Computed values

compound  symmetry  system  lab value  theory  remark  result
Ag₃TlS₂  P3̄m1  -  -  HSEsol  -  calculated E_gap 1.7 eV
As2TeSe2  C2  -  -  DFT (r2SCAN)  -  formation energy -0.1 eV/atom
Ni₃Li₂TeO₈  C2/m  -  -  r²SCAN+U  -  ρ 5.12 g/cc; energy relative to the most stable decomposition products 0 meV per atom
AgK₂Sb  Cmcm  -  AgK2Sb (C2221): volume = 33.97 Å³/atom (diffraction)  DFT (r2SCAN)  -  volume 34 Å³ per atom
KGdCuI5  C2/c  -  -  DFT (r2SCAN)  -  magnetization M 0.9 Bohr magnetons per atom
(C6H8N2)(I2)  C2/m  -  -  r²SCAN+D4  -  volume 14 Å³ per atom
AgAu3  Pmmn  -  -  DFT (r2SCAN)  -  shear modulus 25 GPa; E 70 GPa
CsTl2SbF6  P-1  -  -  hybrid DFT (HSE06)  -  calculated E_gap 4.7 eV
NbTi  Fd3̄m  -  -  DFT-PBE  -  ρ 6.60 g/cc; crystal binding energy relative to isolated atoms 6.09 eV/atom; electronic density of states at the Fermi level N(EF) 1.86 per eV per atom
NaSrP  P-62m  gap: HSE06, wavelength: 589, thickness: 500  -  r²SCAN with independent particles and HSE06's gap, where absorption reaches 1 per μm  -  threshold energy hν for an absorption coefficient of 1 per micron 2.04 eV
Ti₃N  P6₃22  -  -  DFT (r2SCAN)  -  volume 14 Å³ per atom
Pb₂GeSiO₆  R3  -  -  r²SCAN+rVV10  -  formation energy -2.0 eV/atom
LiCoMnO4  Imma  -  -  DFT (r2SCAN)  -  volume 9 Å³ per atom
MgBa₂F₆  Fm3̄m  -  -  DFT (r2SCAN)  -  ρ 5.16 g/cc; energy relative to the most stable decomposition products 64 meV per atom; crystal binding energy relative to isolated atoms 5.24 eV/atom
GdHSe2  Cmc21  -  -  r²SCAN+rVV10  -  ρ 4.92 g/cc; energy relative to the most stable decomposition products 86 meV per atom; crystal binding energy relative to isolated atoms 4.31 eV/atom
Ti₃Ge  Cmcm  -  -  DFT (r2SCAN)  the magnetic order is undecided  magnetization M 0.0 Bohr magnetons per atom